Simulation summary

[PBEsol] VNaI₃ (space group P6₃/mmc, no. 194) (remark: not the ground state): softest optical mode frequency at q = 0 (negative if unstable) = -74.94 1/cm
[HSE06] RuBaP (space group P4/nmm, no. 129): softest optical mode frequency at q = 0 (negative if unstable) = 59.88 1/cm
[r2SCAN] cubic SrF2 (space group Fm-3m), +1.5% shear strain between [001] and [110]: softest optical mode frequency at q = 0 (negative if unstable) = 220.0 1/cm, directionally averaged lattice thermal conductivity κL at 300 K = 10.39 W/(m K), mean κ_lat of the monoisotopic crystal at T = 300 K = 10.41 W/(m K) [observed: unstrained SrF2 (cubic, Fm-3m): thermal conductivity 8.3 W/(m K) (single crystal, 300 K)]
[optPBE-vdW] Ni₂BaP₂ (space group I4/mmm, no. 139), pressure: 3 GPa: softest optical mode frequency at q = 0 (negative if unstable) = 102.0 1/cm
[r2SCAN] AgP2 (space group P21/c), +1% biaxial strain in the (100) plane: softest optical mode frequency at q = 0 (negative if unstable) = 52.84 1/cm, directionally averaged lattice thermal conductivity κL at 300 K = 1.205 W/(m K), mean κ_lat of the monoisotopic crystal at T = 300 K = 1.206 W/(m K) [observed: unstrained AgP2 (P21/c): thermal conductivity 1.2 W/(m K) (polycrystal, 295 K, less the electrons' part, lattice part of the measured thermal conductivity)]
[PET-OMat-S+D3(BJ) (machine-learned potential)] ZrSn2S3Se3 (space group P3m1), +1% biaxial strain in the (0001) plane, other dimensions held: softest optical mode frequency at q = 0 (negative if unstable) = 19.30 1/cm
[r2SCAN] ZnCdMg₂Se₄ (space group Cm, no. 8), biaxial ε∥ = -0.8%, (001) plane: softest optical mode frequency at q = 0 (negative if unstable) = 43.88 1/cm, mean high-frequency relative permittivity = 5.187, orientationally averaged refractive index in the long-wavelength limit = 2.277
[r2SCAN] ZnCdHg₂O₄ (space group I4̄2m, no. 121): softest optical mode frequency at q = 0 (negative if unstable) = 28.65 1/cm
[HSE06] Cr3Si-type RhNb₃, biaxial ε∥ = +0.75%, (001) plane: softest optical mode frequency at q = 0 (negative if unstable) = 108.2 1/cm
[r2SCAN] SnAlKO₄ (space group I4̄, no. 82): softest optical mode frequency at q = 0 (negative if unstable) = 97.54 1/cm, mean high-frequency relative permittivity = 2.606, orientationally averaged refractive index in the long-wavelength limit = 1.614, optical birefringence (extraordinary minus ordinary) = -0.011
[vdW-DF-cx] AuSnSb (space group P3m1), at 3 GPa: softest optical mode frequency at q = 0 (negative if unstable) = 105.5 1/cm
[PBEsol] TiTa₃CN₃ (space group P4mm, no. 99): softest optical mode frequency at q = 0 (negative if unstable) = 82.27 1/cm
[r2SCAN] Al₂Ga₃N₅ (space group R3m, no. 160): softest optical mode frequency at q = 0 (negative if unstable) = 95.03 1/cm, directionally averaged lattice thermal conductivity κL at 300 K = 127.3 W/(m K), κL perpendicular to c at 300 K = 149.5 W/(m K), mean κ_lat of the monoisotopic crystal at T = 300 K = 139.4 W/(m K) [observed: Al0.4Ga0.6N (alloy, P63mc): thermal conductivity 25 W/(m K) (300 K, 0.7 um thick HVPE film on sapphire, 3-omega)]
[PBEsol] RuMn₄Ta (space group F4̄3m, no. 216), biaxial ε∥ = +1%, (111) plane: softest optical mode frequency at q = 0 (negative if unstable) = 102.9 1/cm
[HSE06+D3(BJ)] MgHg2Cl6 (space group C2/m): softest optical mode frequency at q = 0 (negative if unstable) = 20.94 1/cm
[PBEsol] NaRbTe (space group P4/nmm, no. 129) (remark: doubtful): softest optical mode frequency at q = 0 (negative if unstable) = 51.38 1/cm
[PBEsol] AlNi₂Pd (space group P4/mmm, no. 123): softest optical mode frequency at q = 0 (negative if unstable) = 154.7 1/cm
[PBEsol] Ga₂InZr (space group I4̄m2, no. 119): softest optical mode frequency at q = 0 (negative if unstable) = 84.17 1/cm, ab-plane electron-phonon resistivity at 300 K = 11.43 μΩ cm, phonon-induced electrical resistivity in the c direction at 300 K = 12.72 μΩ cm, electron-phonon coupling constant λ = 0.235, electron mean free path (EMFP) at 300 K = 14.57 nm
[PBEsol] SnInTi₆ (space group P6̄m2, no. 187): softest optical mode frequency at q = 0 (negative if unstable) = 89.84 1/cm, ab-plane electron-phonon resistivity at 300 K = 148.8 μΩ cm, phonon-induced electrical resistivity in the c direction at 300 K = 54.80 μΩ cm, electron-phonon coupling constant λ = 0.424, electron mean free path (EMFP) at 300 K = 2.622 nm
[MACE-MPA-0 (machine-learned potential)] Al₅CuMoNb (space group Pmm2, no. 25): softest optical mode frequency at q = 0 (negative if unstable) = 114.9 1/cm
[HSE06] InYAgNaI₆ (space group R3, no. 146), biaxial ε∥ = -1%, (0001) plane: softest optical mode frequency at q = 0 (negative if unstable) = 26.72 1/cm
[PBEsol] Ba₂AgBr₅ (space group C2/c, no. 15): softest optical mode frequency at q = 0 (negative if unstable) = 24.45 1/cm, mean high-frequency relative permittivity = 4.121, orientationally averaged refractive index in the long-wavelength limit = 2.030
[r2SCAN] Ga₂Ir₂YMg (space group P3̄m1, no. 164), biaxial ε∥ = -1%, (0001) plane: softest optical mode frequency at q = 0 (negative if unstable) = 75.60 1/cm
[rVV10] NbZrS₃Te (space group P3m1, no. 156): softest optical mode frequency at q = 0 (negative if unstable) = 20.65 1/cm
[HSE06] Zr₂S (space group P6₃/mmc, no. 194), [0001] axis strained by +1.5%, remaining dimensions unchanged: softest optical mode frequency at q = 0 (negative if unstable) = 86.90 1/cm
[PBEsol] Co₄WMoAl₆ (space group I4/mmm, no. 139), fixed Ti₆MoWCo₄ cell: softest optical mode frequency at q = 0 (negative if unstable) = -109.8 1/cm
[PET-OMat-S (machine-learned potential)] Sn₂Ge₃SiN₈ (space group R3m, no. 160): softest optical mode frequency at q = 0 (negative if unstable) = 114.7 1/cm, directionally averaged lattice thermal conductivity κL at 300 K = 11.18 W/(m K), κL perpendicular to c at 300 K = 10.98 W/(m K), lattice thermal conductivity in the c direction at 300 K = 11.56 W/(m K), mean κ_lat of the monoisotopic crystal at T = 300 K = 11.59 W/(m K)
[PBEsol] K₂Fr₂OBr₂ (space group I4/mmm, no. 139): softest optical mode frequency at q = 0 (negative if unstable) = 27.73 1/cm
[HSE06] gupeiite (triiron silicide), [001] axis strained by -2.4%, remaining dimensions unchanged (remark: doubtful): softest optical mode frequency at q = 0 (negative if unstable) = 234.3 1/cm
[MACE-MPA-0 (machine-learned potential)] MgSc2Hf (space group P4/mmm): softest optical mode frequency at q = 0 (negative if unstable) = 129.0 1/cm
[PBEsol] BaSrZnTeO6 (space group F-43m): softest optical mode frequency at q = 0 (negative if unstable) = -95.42 1/cm, optical birefringence (extraordinary minus ordinary) = 0.000
[rVV10] MoP (molybdenum monophosphide) (space group P6̄m2, no. 187), +1.6% [11̄00] uniaxial strain: softest optical mode frequency at q = 0 (negative if unstable) = 375.0 1/cm